DFT results

HISS gives ZnCrF6 (R-3) (+2.4% uniaxial strain along [0001], other dimensions held) (remark: without LO-TO splitting) a highest phonon wavenumber at q = 0 (without LO–TO splitting) of 690 1/cm.
EAM (force field) gives Pt5Pd (Cmmm) (+4.5% shear strain between [001] and [100]) (remark: without LO-TO splitting) a highest phonon wavenumber at q = 0 (without LO–TO splitting) of 188 1/cm.
PET-OMat-S (machine-learned potential) predicts that Ru2NiAl3 (P-3m1) (at 5 GPa) (remark: without LO-TO splitting) has a highest phonon wavenumber at q = 0 (without LO–TO splitting) of 363 1/cm.
DFT (LDA) predicts that rutile GeO2 (P42/mnm) (-2.25% biaxial strain in the (110) plane) (remark: without LO-TO splitting) has a highest phonon wavenumber at q = 0 (without LO–TO splitting) of 898 1/cm. Experiment gives unstrained GeO2 (rutile-type, P42/mnm) a highest zone-centre phonon of 873 cm⁻¹ (300 K, micro-Raman spectroscopy).
PET-OMat-S (machine-learned potential) gives MoB3 (C2/m) (remark: without LO-TO splitting) a highest phonon wavenumber at q = 0 (without LO–TO splitting) of 819 1/cm.
DFT (LDA) gives LiO (P42/mnm) (at 12 GPa) (remark: without LO-TO splitting) a highest phonon wavenumber at q = 0 (without LO–TO splitting) of 914 1/cm. Experiment gives LiO (P63/mmc) at ambient pressure a highest zone-centre phonon of 790 cm⁻¹ (powder, Raman).
DFT-PBEsol gives Ti5Rh3 (P4/mmm) (remark: without LO-TO splitting) a highest phonon wavenumber at q = 0 (without LO–TO splitting) of 317 1/cm.
DFT-HSE06 predicts that HfTiMoPd (P4mm) (remark: without LO-TO splitting) has a highest phonon wavenumber at q = 0 (without LO–TO splitting) of 274 1/cm.
DFT-HSE06 gives Ti3Cu (Immm) (remark: doubtful: it relaxed to a cell whose proportions differ from the given one's by over 8%; without LO-TO splitting) a highest phonon wavenumber at q = 0 (without LO–TO splitting) of 299 1/cm.
N12 predicts that ScCuSe2 (R-3m) (remark: without LO-TO splitting) has a highest phonon wavenumber at q = 0 (without LO–TO splitting) of 322 1/cm.
r2SCAN+D3(BJ)-ATM predicts that Rb2KTeH (P4/mmm) (+3% uniaxial strain along [100]) (remark: without LO-TO splitting) has a highest phonon wavenumber at q = 0 (without LO–TO splitting) of 733 1/cm.
PET-OMAD-S (machine-learned potential) predicts that Be3ZnSeTe3 (Pm) (+1% biaxial strain in the (100) plane) (remark: without LO-TO splitting) has a highest phonon wavenumber at q = 0 (without LO–TO splitting) of 513 1/cm.
DFT-r2SCAN predicts that Rb2PdF6 (P-3m1) (on the lattice of K2PdF6) (remark: without LO-TO splitting) has a highest phonon wavenumber at q = 0 (without LO–TO splitting) of 605 1/cm.
PET-OMat-S (machine-learned potential) gives CoB2 (Pmmn) (remark: without LO-TO splitting) a highest phonon wavenumber at q = 0 (without LO–TO splitting) of 794 1/cm.
optPBE-vdW predicts that ordered Sr0.5Ca0.5Cd (Fm-3m) (on the lattice of SrCaAg2) (remark: without LO-TO splitting) has a highest phonon wavenumber at q = 0 (without LO–TO splitting) of 165 1/cm.
DFT-PBEsol predicts that Ta2Cu2In (I4/mmm) (remark: without LO-TO splitting) has a highest phonon wavenumber at q = 0 (without LO–TO splitting) of 176 1/cm.
DFT-PBEsol gives MgIrAgAl (F-43m) (remark: without LO-TO splitting) a highest phonon wavenumber at q = 0 (without LO–TO splitting) of 313 1/cm.
DFT-r2SCAN gives La6InAgZn4 (I4/mmm) (+2.4% uniaxial strain along [001]) (remark: without LO-TO splitting) a highest phonon wavenumber at q = 0 (without LO–TO splitting) of 129 1/cm.
DFT-PBEsol gives Hf2Ge (I4/mcm) (-1% uniaxial strain along [110]) (remark: without LO-TO splitting) a highest phonon wavenumber at q = 0 (without LO–TO splitting) of 259 1/cm.
rVV10 predicts that ZrSn2S3Se3 (R3) (remark: without LO-TO splitting) has a highest phonon wavenumber at q = 0 (without LO–TO splitting) of 305 1/cm.
DFT-PBEsol predicts that Ta3TiN2 (P3m1) (remark: without LO-TO splitting) has a highest phonon wavenumber at q = 0 (without LO–TO splitting) of 601 1/cm.
DFT-HSE06 gives NbAu3 (P4/mmm) (remark: without LO-TO splitting) a highest phonon wavenumber at q = 0 (without LO–TO splitting) of 199 1/cm.
DFT-HSE06 gives FeIrCu2 (P4mm) (remark: not the ground state; without LO-TO splitting) a highest phonon wavenumber at q = 0 (without LO–TO splitting) of 249 1/cm.
DFT-r2SCAN predicts that Cu3AsTe4 (I-42m) (-1% uniaxial strain along [100]) (remark: without LO-TO splitting) has a highest phonon wavenumber at q = 0 (without LO–TO splitting) of 193 1/cm.